Q: What does DFT (PBEsol) give for the Heusler TaRu2Al(110) surface (Fm-3m, no. 225) (6.5 Å film)?
A: The near-Fermi-level density of states (DOS, window half-width ≈ 0.2 eV) is 0.765 states/eV per atom.

Q: What does DFT (PBE) give for N substituting for C in 2H-SiC (P63mc) (1 in 18) (remark: doubtful: it includes the strain energy of another functional's geometry)?
A: The ΔE_sub is 0.72 eV.

Q: What does HSE06@PBE give for the TeO3(100) surface (Pnma, no. 62) (13.2 Å film)?
A: The calculated band gap is 1.67 eV.
In the lab, bulk TeO3 (VF3-type rhombohedral (phase I, beta-TeO3), R-3c) shows a band gap of 3.25 eV (powder).

Task: estimate the DFT (PBE) result for the Al2PAs(11-20) surface (R3m, no. 160) (4.0 Å film).
Answer: ionization energy 5.83 eV